Comparing methods with experiment: lattice constant c

CsAgF3 perovskite: lab: 8.52 Å (diffraction) | calculated: GGA-PBE 8.748 Å
Pr2Fe2O3Se2 (I4/mmm): lab: 18.448 Å (powder, 295 K, X-ray Rietveld refinement) | calculated: GGA-PBEsol 17.91 Å
Bi2OS2 (P4/nmm): lab: 13.808 Å (powder XRD); 13.802 Å (tetragonal layered, CeOBiS2 type, 300 K, synchrotron powder XRD) | calculated: rVV10 14.15 Å; PBE+D3(BJ) 13.84 Å; r2SCAN+D3(BJ) 13.9 Å
AgTcO4 (I41/a): lab: 11.81 Å (100 K, diffraction); 11.875 Å (scheelite, X-ray diffraction) | calculated: LDA 11.06 Å